[r2SCAN+rVV10] Se₅TeTi₃ [P31m, No. 157]: volume per atom = 23.1 Å^3/atom
[PBEsol] Fe₃P₂Ti₂ [R3m, No. 160], at the lattice parameters of Ti₂Ru₃P₂: lowest zone-center optical phonon frequency (negative if imaginary) = 143.6 cm-1
[r2SCAN+rVV10] Br₆Cs₂MnPb [P3̄m1, No. 164]: formation energy per atom = -1.72 eV per atom
[B1WC] SrSeO4 [I41/a], -2.25% biaxial strain in the (001) plane: calculated band gap Eg = 5.58 eV
[r²SCAN] LaTeCl [Pnma]: lattice constant a = 8.007 Å, unit-cell edge length b = 4.544 Å, c-axis lattice parameter = 9.472 Å, density = 5.820 g/cm^3, average nearest-neighbor distance = 3.119 Å; vs experimental value: a = 7.952, b = 4.508, c = 9.404 Å (X-ray diffraction, on the paper's own axes)
[GW (G0W0@HSE06)] tetragonal barium tungstate: calculated band gap Eg = 7.52 eV
[mBEEF] 1T-hafnium diselenide: calculated direct gap Eg,dir = 1.785 eV; vs experimental value: smallest direct gap = 2.02 eV (1T, reflectivity)
[r2SCAN+rVV10] F₃OW [Cmcm, No. 63], +2.4% equibiaxial strain in (100): lowest zone-center optical phonon frequency (negative if imaginary) = 105.8 cm-1
[HSE06] Cs4Ag2PAs [P-6m2], on the lattice of Cs4Na2PAs: calculated direct gap Eg,dir = 0.176 eV
[r2SCAN+rVV10] β-lead(II) oxide [Pbcm, No. 57]: volume per atom = 19.2 Å^3/atom; vs experimental value: volume = 19.08 Å³/atom (diffraction)
[PBEsol] 33R-silicon carbide [R3m, No. 160], +1% equibiaxial strain in (112̄0): (112̄0) out-of-plane strain = -0.326 %
[LDA (VWN)] Ni₂Sn [Pmmn, No. 59]: near-Fermi-level density of states (DOS, window half-width ≈ 0.2 eV) = 0.466 states/eV per atom
[HSE06] AsBi₃Nb₃Ta [Pmm2, No. 25], uniaxially strained by +2.4% along [010]: calculated band gap Eg = 0.00 eV
[optB86b-vdW] InAl3N2As2 [P3m1]: near-Fermi-level density of states (DOS, window half-width ≈ 0.2 eV) = 0.110 states/eV per atom
[PBEsol] rutile tin dioxide [P4₂/mnm, No. 136], uniaxially strained by -3% along [001]: total energy per atom referenced to zero strain = 11.18 meV atom⁻¹, σ (uniaxial, tension positive) = -9.776 GPa
[PBEsol] In₂Na₂Se₃Te [C2, No. 5] (remark: without LO-TO splitting): highest optical phonon frequency at Γ = 211 cm-1
[r²SCAN] ordered Rb₀.₅K₁.₅Po [P4̄m2, No. 115] (remark: doubtful): directionally averaged hole effective mass (harmonic mean) = 2.601 m₀
[PBEsol+D3] Bi₃KMg₄ [R3̄m, No. 166]: lowest zone-center optical phonon frequency (negative if imaginary) = 39.20 cm-1
[WC] tungsten dinitride [P6̄m2, No. 187], under biaxial strain of +2.4% in the (101̄0) plane, other dimensions fixed: total energy per atom referenced to zero strain = 31.97 meV atom⁻¹, average in-plane normal stress (+ tensile, − compressive) = 21.42 GPa
[r2SCAN+SOC] In₂S₄Sc [Imma, No. 74]: volume per atom = 23.3 Å^3/atom
[WC] Ga₂PtRu [P4/mmm, No. 123]: near-Fermi-level density of states (DOS, window half-width ≈ 0.2 eV) = 0.300 states/eV per atom, mean Fermi speed = 5.415 10⁵ m/s
[r²SCAN] BaCd₅ [P6/mmm, No. 191]: intrinsic resistivity at 300 K = 25.3 micro-ohm cm
[HSE06] AgHfPO5 [C2/c]: volume per atom = 13.2 Å^3/atom
[GW (G0W0@r2SCAN)] AgGa₂LiS₄ [I4̄2m, No. 121], +1.2% equibiaxial strain in (001): calculated band gap Eg = 2.84 eV